DFT results

[DFT-PBEsol] calcium lutetium tin oxide CaLu₂SnO₆ [No. 146]: Voigt–Reuss–Hill shear modulus = 64.50 GPa, Hill-averaged Young's modulus = 168.5 GPa, elastic stiffness c11 = 256.5 GPa, elastic stiffness c12 = 127.1 GPa, elastic stiffness c13 = 93.30 GPa
[PBEsol+D3(BJ)] mercury telluride HgTe [No. 136] (remark: without LO-TO splitting): highest phonon wavenumber at q = 0 (without LO–TO splitting) = 152 cm⁻¹ [experiment: HgTe (zinc blende, F-43m): highest zone-centre phonon = 116 cm⁻¹ (film, 1.5 K, resonant Raman scattering)]
[DFT-PBEsol] ordered Sn₀.₂Si₀.₈ [No. 74] (remark: without LO-TO splitting): highest phonon wavenumber at q = 0 (without LO–TO splitting) = 481 cm⁻¹
[DFT-r2SCAN] ordered K₂.₅Rb₀.₅TeF [No. 139]: static dielectric constant κ = 8
[GW (G0W0@r2SCAN)] calcium indium selenide Ca₂In₂Se₅ [No. 164]: calculated direct gap E_g,dir = 1.439 eV
[DFT-r2SCAN] intermetallic SrHg₂Ga₂ [No. 139] (remark: without LO-TO splitting): highest phonon wavenumber at q = 0 (without LO–TO splitting) = 138 cm⁻¹
[HSE06+D3(BJ)] C₅H₃ClN₂O₂ [No. 1], P = 2 GPa: lowest zone-centre optic mode frequency (negative when imaginary) = 69.93 cm⁻¹
[evGW@r2SCAN] K3GeSe3 [C2/m], -3.6% biaxial strain in the (010) plane: calculated E_g = 4.2 eV
[DFT-PBEsol] LaYRu2Ge2Si4 [Amm2] (remark: without LO-TO splitting): highest phonon wavenumber at q = 0 (without LO–TO splitting) = 441 cm⁻¹
[vdW-DF2] intermetallic Fe₂Pd [No. 65]: volume per atom = 14 Å^3/atom
[DFT-PBEsol] ZrTiGeSi3 [C2]: E_f = -0.6 eV per atom
[PET-OMat-S (machine-learned potential)] ZrHfRu2 [P4/mmm]: E_f = -0.7 eV per atom